Ba3V3C2O12 (space group P-62m) / PBE+U / lattice parameter along the a axis 9.028 Å / unit-cell parameter c 3.847 Å
Ag2S (silver sulfide) (space group Cmcm), -1.2% biaxial strain in the (100) plane / DFT-PBEsol / lattice parameter along the a axis 4.694 Å / b 6.855 Å / unit-cell parameter c 7.111 Å / crystallographic density D_x 7.194 g/cm3 / average nearest-neighbor distance 2.422 Å / shortest Ag nearest-neighbour distance 2.394 Å; vs expt.: unstrained Ag2S (acanthite, P21/c): density = 7.24 g/cm³ (calculated from X-ray cell)
AgBiO2 (space group R-3m), +1% biaxial strain in the (0001) plane / DFT-PBE / lattice parameter along the a axis 3.735 Å / unit-cell parameter c 19.05 Å / crystallographic density D_x 7.551 g/cm3 / average nearest-neighbor distance 2.159 Å / shortest Bi nearest-neighbour distance 2.423 Å / distance from bismuth to the furthest atom in its first coordination sphere 2.423 Å
InGaAlAs3 (space group P3m1) / DFT-PBEsol / lattice parameter along the a axis 4.106 Å / unit-cell parameter c 10.09 Å / crystallographic density D_x 4.918 g/cm3 / average nearest-neighbor distance 2.481 Å / shortest As nearest-neighbour distance 2.446 Å / distance from arsenic to the furthest atom in its first coordination sphere 2.627 Å
Hg3Zn3S5Se (space group P3m1) / DFT-PBEsol / lattice parameter along the a axis 3.968 Å / unit-cell parameter c 19.97 Å / crystallographic density D_x 6.323 g/cm3 / average nearest-neighbor distance 2.404 Å / shortest Se nearest-neighbour distance 2.438 Å / distance from selenium to the furthest atom in its first coordination sphere 2.610 Å
ZnSO4 (space group F-43m), at 3 GPa / DFT-PBEsol / lattice parameter along the a axis 7.697 Å / crystallographic density D_x 2.352 g/cm3 / average nearest-neighbor distance 1.529 Å / shortest O nearest-neighbour distance 1.460 Å / distance from oxygen to the furthest atom in its first coordination sphere 1.460 Å / change in cell volume -3.468 %; vs expt.: ZnSO4 (zinkosite, Pnma) at ambient pressure: density = 3.883 g/cm³ (298 K)
MgSnO2 (space group P4mm) / PBE+D3(BJ) / lattice parameter along the a axis 3.855 Å / unit-cell parameter c 4.589 Å / crystallographic density D_x 4.263 g/cm3 / average nearest-neighbor distance 2.054 Å
3R-MoSSe (space group R3m) / PBE+D3(BJ) / lattice parameter along the a axis 3.216 Å / unit-cell parameter c 18.39 Å / crystallographic density D_x 6.259 g/cm3 / average nearest-neighbor distance 2.444 Å / shortest S nearest-neighbour distance 2.403 Å / distance from sulfur to the furthest atom in its first coordination sphere 2.403 Å
ZrSe2 (zirconium diselenide) (space group P42/nmc) / DFT-PBEsol / lattice parameter along the a axis 4.591 Å / unit-cell parameter c 6.613 Å / crystallographic density D_x 5.936 g/cm3 / average nearest-neighbor distance 2.672 Å; vs expt.: ZrSe2 (P-3m1): density = 5.47 g/cm³
ordered Hf0.5Zr0.5N (space group P4/mmm), -0.8% biaxial strain in the (001) plane / DFT-PBEsol / lattice parameter along the a axis 3.173 Å / unit-cell parameter c 4.535 Å / crystallographic density D_x 10.83 g/cm3 / average nearest-neighbor distance 2.244 Å / shortest N nearest-neighbour distance 2.244 Å / distance from nitrogen to the furthest atom in its first coordination sphere 2.267 Å
Cs2ZrCl3Br3 (space group R3m), at 3 GPa / DFT-PBEsol / lattice parameter along the a axis 7.135 Å / unit-cell parameter c 17.37 Å / crystallographic density D_x 4.574 g/cm3 / average nearest-neighbor distance 2.737 Å / mean distance d_avg of the 6 nearest atoms from the Zr site 2.519 Å
ReMoS2Te2 (space group P3m1), -0.8% biaxial strain in the (0001) plane / PBE+D3(BJ) / lattice parameter along the a axis 3.250 Å / unit-cell parameter c 12.90 Å / crystallographic density D_x 8.464 g/cm3 / average nearest-neighbor distance 2.500 Å / shortest S nearest-neighbour distance 2.359 Å / distance from sulfur to the furthest atom in its first coordination sphere 2.401 Å
In2GeSiO7 (space group Cm) / DFT-PBEsol / lattice parameter along the a axis 6.579 Å / b 8.747 Å / unit-cell parameter c 4.843 Å / crystallographic density D_x 5.388 g/cm3 / average nearest-neighbor distance 1.762 Å / β angle of the conventional unit cell 102.0 deg
WMo2 (space group P-3m1), -1.2% uniaxial strain along [0001] / DFT-PBEsol / lattice parameter along the a axis 4.455 Å / unit-cell parameter c 2.687 Å / crystallographic density D_x 13.51 g/cm3 / average nearest-neighbor distance 2.687 Å / shortest W nearest-neighbour distance 2.687 Å / distance from tungsten to the furthest atom in its first coordination sphere 2.726 Å
CoNi3B2 (space group Fmm2), +2% uniaxial strain along [001] / DFT-PBEsol / lattice parameter along the a axis 4.162 Å / b 6.908 Å / unit-cell parameter c 7.105 Å / crystallographic density D_x 8.344 g/cm3 / average nearest-neighbor distance 2.102 Å / shortest Co nearest-neighbour distance 2.092 Å
Mg2LaTe3F (space group P-6m2), +1.6% biaxial strain in the (0001) plane / DFT-PBEsol / lattice parameter along the a axis 4.290 Å / unit-cell parameter c 11.11 Å / crystallographic density D_x 5.529 g/cm3 / average nearest-neighbor distance 2.823 Å / shortest Mg nearest-neighbour distance 2.953 Å / distance from magnesium to the furthest atom in its first coordination sphere 2.996 Å
orthorhombic silver(II) fluoride, -1% uniaxial strain along [100] / r2SCAN+D3(BJ) / lattice parameter along the a axis 5.146 Å / b 5.658 Å / unit-cell parameter c 5.599 Å / crystallographic density D_x 5.943 g/cm3 / average nearest-neighbor distance 2.088 Å / shortest F nearest-neighbour distance 2.088 Å; vs expt.: AgF2 (Pbca): a = 5.073, b = 5.529, c = 5.813 Å (diffraction, on the paper's own axes); unstrained AgF2 (Pbca): density = 5.942 g/cm³ (293 K)
HfSnO4 (space group P-4m2), at 5 GPa / DFT-PBEsol / lattice parameter along the a axis 3.536 Å / unit-cell parameter c 5.241 Å / crystallographic density D_x 9.152 g/cm3 / average nearest-neighbor distance 2.030 Å / shortest O nearest-neighbour distance 2.022 Å / distance from oxygen to the furthest atom in its first coordination sphere 2.039 Å
ordered GaSe0.75S0.25 (space group P3m1) / PBE+D3(BJ) / lattice parameter along the a axis 3.726 Å / unit-cell parameter c 15.80 Å / crystallographic density D_x 4.788 g/cm3 / average nearest-neighbor distance 2.436 Å
rock-salt cesium fluoride / DFT-PBEsol / lattice parameter along the a axis 5.957 Å / crystallographic density D_x 4.772 g/cm3 / average nearest-neighbor distance 2.979 Å / shortest F nearest-neighbour distance 2.979 Å / distance from fluorine to the furthest atom in its first coordination sphere 2.979 Å; vs expt.: a = 6.02 Å (293 K), density = 4.638 g/cm³ (NaCl structure, 298 K, X-ray density, X-ray diffraction)
Hf3N2O3 (space group Cmcm), at 8 GPa / DFT-PBE / lattice parameter along the a axis 4.003 Å / b 10.39 Å / unit-cell parameter c 10.40 Å / crystallographic density D_x 9.389 g/cm3 / average nearest-neighbor distance 2.065 Å / shortest Hf nearest-neighbour distance 2.042 Å
Au4AgIn2Sn (space group Pmm2), -1.5% uniaxial strain along [100] / DFT-r2SCAN / lattice parameter along the a axis 3.552 Å / b 4.350 Å / unit-cell parameter c 10.68 Å / crystallographic density D_x 12.52 g/cm3 / average nearest-neighbor distance 2.810 Å / shortest Ag nearest-neighbour distance 2.845 Å
sanmartinite (zinc tungstate), +1.5% uniaxial strain along [100] / DFT-PBEsol / lattice parameter along the a axis 4.741 Å / b 5.685 Å / unit-cell parameter c 4.908 Å / crystallographic density D_x 7.864 g/cm3 / average nearest-neighbor distance 1.882 Å / shortest Zn nearest-neighbour distance 2.042 Å; vs expt.: ZnWO4 (P2/c): a = 4.698, b = 5.722, c = 4.928 Å (powder XRD, on the paper's own axes); unstrained ZnWO4 (wolframite, P2/c): density = 7.872 g/cm³ (298 K, X-ray diffraction)
Al6ScInN8 (space group R-3m), +1% biaxial strain in the (0001) plane / DFT-PBE / lattice parameter along the a axis 3.008 Å / unit-cell parameter c 58.52 Å / crystallographic density D_x 4.711 g/cm3 / average nearest-neighbor distance 2.098 Å / shortest Al nearest-neighbour distance 2.061 Å / distance from aluminum to the furthest atom in its first coordination sphere 2.096 Å
LaFeRhGe4 (space group Pnma) / DFT-PBE / lattice parameter along the a axis 17.49 Å / b 4.250 Å / unit-cell parameter c 6.687 Å
WTi3Si2Ge2 (space group Pm), -3.6% biaxial strain in the (001) plane / DFT-r2SCAN / lattice parameter along the a axis 4.753 Å / b 2.946 Å / unit-cell parameter c 8.376 Å / crystallographic density D_x 7.489 g/cm3 / average nearest-neighbor distance 2.639 Å / shortest Ti nearest-neighbour distance 2.633 Å
Ta3Zr2NbN3 (space group Cm), +0.5% biaxial strain in the (001) plane / DFT-r2SCAN / lattice parameter along the a axis 5.438 Å / b 9.368 Å / unit-cell parameter c 5.015 Å / crystallographic density D_x 11.18 g/cm3 / average nearest-neighbor distance 2.179 Å / shortest Nb nearest-neighbour distance 2.207 Å
A15 Nb3Sb, +1% biaxial strain in the (111) plane / DFT-r2SCAN / lattice parameter along the a axis 5.300 Å / crystallographic density D_x 8.938 g/cm3 / average nearest-neighbor distance 2.726 Å / shortest Nb nearest-neighbour distance 2.650 Å / distance from niobium to the furthest atom in its first coordination sphere 3.285 Å / strain component in the direction normal to (111) -0.936 %; vs expt.: unstrained Nb3Sb (A15, Pm-3n): a = 5.262 Å; unstrained Nb3Sb (β-W, Pm-3n): density = 9.126 g/cm³
ordered NiGe0.25Si0.75 (space group R3), +1.5% biaxial strain in the (0001) plane / DFT-PBEsol / lattice parameter along the a axis 6.459 Å / unit-cell parameter c 7.772 Å / crystallographic density D_x 6.950 g/cm3 / average nearest-neighbor distance 2.369 Å / shortest Si nearest-neighbour distance 2.361 Å / distance from silicon to the furthest atom in its first coordination sphere 2.820 Å
La2PdCuSb4 (space group P-4m2), +1.5% biaxial strain in the (001) plane / DFT-PBEsol / lattice parameter along the a axis 4.483 Å / unit-cell parameter c 9.840 Å / crystallographic density D_x 7.851 g/cm3 / average nearest-neighbor distance 2.948 Å / shortest Cu nearest-neighbour distance 2.673 Å / distance from copper to the furthest atom in its first coordination sphere 2.673 Å
Fe5Co3 (space group Cmmm), -0.75% biaxial strain in the (001) plane / DFT-PBE / lattice parameter along the a axis 2.809 Å / b 4.006 Å / unit-cell parameter c 16.14 Å / crystallographic density D_x 8.341 g/cm3 / average nearest-neighbor distance 2.446 Å / shortest Fe nearest-neighbour distance 2.446 Å
GeBiSb3Te7 (space group P3m1) / rev-vdW-DF2 / lattice parameter along the a axis 4.325 Å / unit-cell parameter c 23.73 Å / crystallographic density D_x 6.651 g/cm3 / average nearest-neighbor distance 3.044 Å / shortest Ge nearest-neighbour distance 3.007 Å / distance from germanium to the furthest atom in its first coordination sphere 3.010 Å